Simulation summary

We ran r2SCAN meta-GGA on tetragonal K2NaAgTe2 (P-4m2) and found that its volume is 32.2 Å3/atom.

We ran r2SCAN meta-GGA on trigonal CuScS2 (P3m1) and found that its ion-clamped dielectric constant (r²SCAN) is 9.32.

We ran DD-r²SCANH with spin-orbit coupling on rhombohedral K3LuBr6 (R-3c) and found that its excess of the smallest direct bandgap over the fundamental bandgap at the DD-r2SCANH level is 0.02 eV.

When orthorhombic Mg2FeCoSi2 (Pmc2_1) is calculated with r2SCAN meta-GGA (remark: the magnetic order is undecided), the largest atomic magnetic moment is 2.16 Bohr magnetons, the Js is 0.25 T, the unsigned degree of spin polarisation at EF is 13 % and the ferromagnetic stabilization energy relative to the lowest competing magnetic order is 3 meV per magnetic atom.

When triclinic Mn4F11 (P1) is calculated with r²SCAN+U, the mass per unit volume is 3.31 g/cc.

We ran derived from G₀W₀@HSE06 on hexagonal lithium peroxide (Li2O2) (P-62m) and found that its G₀W₀ quasiparticle gap opening relative to HSE06 is 2.42 eV.

When cubic U4CN3 (Pm-3m) is calculated with r2SCAN meta-GGA, the formation energy from the elements is -1.21 eV/atom.

As measured, SnTaS2 (P63/mmc) has a volume of 20.49 Å³/atom (diffraction). When SnTaS2 (P63/mmc) is calculated with r2SCAN meta-GGA, the volume is 21.0 Å3/atom.

When vanadium dioxide(M1) is calculated with r²SCAN+U, the shear modulus is 93.4 GPa and the modulus of elasticity is 245 GPa.

We ran r²SCAN+D4 on orthorhombic YTeI (Pmmn) and found that its volume is 38.8 Å3/atom.

We ran DFT (PBE) on LiPd2Al (Fm-3m) and found that its mass per unit volume is 7.46 g/cc, its energy relative to the most stable decomposition products is -130 meV/atom, its atomization energy per atom is 3.92 eV/atom and its DOS(EF) is 0.44 per eV per atom.

We ran r2SCAN meta-GGA on trigonal W2Ir6B (P-3m1) and found that its bulk modulus K is 332 GPa.

When tetragonal RbCrS (P4/nmm) is calculated with r2SCAN meta-GGA, the magnetization M is 0.00 Bohr magnetons per atom.

Experiment gives Pr2O3 (P-3m1) a band gap of 3.5 eV (optical spectra). We ran HSE06 hybrid DFT on Pr2O3 (C2/m) (remark: 4f levels left out) and found that its computed VBM–CBM gap is 5.02 eV.

When BaRe2P2 (I4/mmm) is calculated with r2SCAN meta-GGA, the mass per unit volume is 9.28 g/cc, the energy relative to the most stable decomposition products is 48 meV/atom, the atomization energy per atom is 5.41 eV/atom and the DOS(EF) is 0.62 per eV per atom.

We ran r2SCAN meta-GGA on hexagonal Zr5RuSb3 (P6_3/mcm) and found that its magnetization M is 0.00 Bohr magnetons per atom.